Simulation summary

DFT (r2SCAN) gives scandium zirconium ruthenium silicide (Sc2ZrRu3Si3) (No. 38) a ρ_calc of 6.748 g/cm^3, a mean NN distance of 2.553 Å, a unit-cell parameter a of 3.467 Å, a unit cell dimension b of 11.80 Å, a c-axis length of 6.842 Å and a Zr-site bond length averaged over the 11 nearest neighbours of 2.856 Å.
DFT (r2SCAN) gives the Sc-Ti-Zn compound ScTiZn (No. 129) a ρ_calc of 4.793 g/cm^3, a mean NN distance of 2.790 Å, a unit-cell parameter a of 3.128 Å, a c-axis length of 11.20 Å and a Zn-site bond length averaged over the 13 nearest neighbours of 2.951 Å.
DFT (LDA) predicts that the Zr-Au-Ga compound ZrAuGa2 (No. 123) (under an applied pressure of 1.5 GPa) has an electronic density of states near the Fermi level (within about 0.2 eV) of 0.352 states/eV per atom and an average Fermi velocity of 6.537 10⁵ m/s.
DFT-PBEsol gives Ga4NP2As (No. 8) a calculated E_gap of 0.0 eV.
PET-OMat-S (machine-learned potential) gives the Cr-Zn-Al compound CrZnAl2 (No. 119) a stiffness matrix element C44 of 101.0 GPa, an isotropic Poisson ratio (VRH) of 0.299, a polycrystalline P-wave velocity of 6.517 km/s, a polycrystalline transverse sound velocity of 3.487 km/s and a Debye temperature (elastic) of 483.1 K.
DFT-PBEsol gives Ta2GeP (Pc) a polycrystalline transverse sound velocity of 2.852 km/s and a Debye temperature (elastic) of 372.9 K.
DFT-PBEsol gives the Ti-Au compound TiAu2 (No. 139) (under uniaxial strain of +2.4% in the [100] direction) a net magnetization of 0.1 μB/atom.
DFT (r2SCAN) predicts that HfZrAsP (P63mc) has an electronic density of states near the Fermi level (within about 0.2 eV) of 0.252 states/eV per atom.
optB88-vdW gives K4OBrI (No. 107) a calculated E_g^dir of 1.109 eV.
DFT-PBEsol predicts that CaGaH5 (P21) (+3% biaxial strain in the (001) plane) (remark: without LO-TO splitting) has a highest-frequency Γ mode without LO–TO splitting of 1898 cm^-1.
MS-B86bl gives PbP2Te4 (R-3m) (remark: doubtful: it includes the strain energy of another functional's geometry) a ΔE_f of 0.1 eV/atom.
PBEsol+U gives Y2CuZnBi2O2 (No. 115) an average volume per atom of 19 Å³ per atom.
r2SCAN+SOC predicts that TiV2CN2 (No. 107) has an average volume per atom of 9 Å³ per atom.
r2SCAN+rVV10 predicts that AuMn2Zn (I-4m2) (remark: not the ground state) has a net magnetization of 2.0 μB/atom.
DFT-PBEsol predicts that mercury magnesium selenide (HgMgSe2) (No. 26) (remark: without LO-TO splitting) has a highest-frequency Γ mode without LO–TO splitting of 278 cm^-1.
DFT (LDA) predicts that rubidium lithium thallium iodide (Rb2LiTlI4) (No. 10) has an average volume per atom of 38 Å³ per atom.
r2SCAN+D3(BJ) predicts that MgI2 (R-3m) has an average volume per atom of 34 Å³ per atom. In the lab, MgI2 (P-3m1) shows a volume of 34.18 Å³/atom (150 K, diffraction).
MS1 predicts that calcium copper oxide (Ca3Cu2O5) (No. 71) has a ΔE_f of -2.1 eV/atom.
SCAN predicts that Cd4Hg2S3Te3 (Cm) (remark: doubtful: it includes the strain energy of another functional's geometry) has a ΔE_f of -0.4 eV/atom.
DFT-PBEsol predicts that W3Ta8Mo (Immm) (at 16 GPa) has a calculated E_gap of 0.0 eV.
DFT (r2SCAN) gives HfZrO4 (P-4m2) a lowest Γ-point phonon frequency excluding acoustic modes (imaginary reported as negative) of 81.60 cm^-1.
revTPSS predicts that Y2VAsO8 (No. 119) (remark: doubtful: it includes the strain energy of another functional's geometry) has a ΔE_mix vs. I41/amd YVO4 and I41/amd YAsO4 of -0.298 meV per atom.
DFT (r2SCAN) gives cadmium mercury zinc telluride (CdHg2Zn2Te5) (No. 160) (remark: without LO-TO splitting) a highest-frequency Γ mode without LO–TO splitting of 182 cm^-1.
MACE-MPA-0 (machine-learned potential) gives AlB2P2As (No. 44) ((100) plane strained biaxially by -0.5%) an energy relative to the unstrained structure of 0.446 meV per atom and a mean biaxial stress (tension positive) of -0.943 GPa.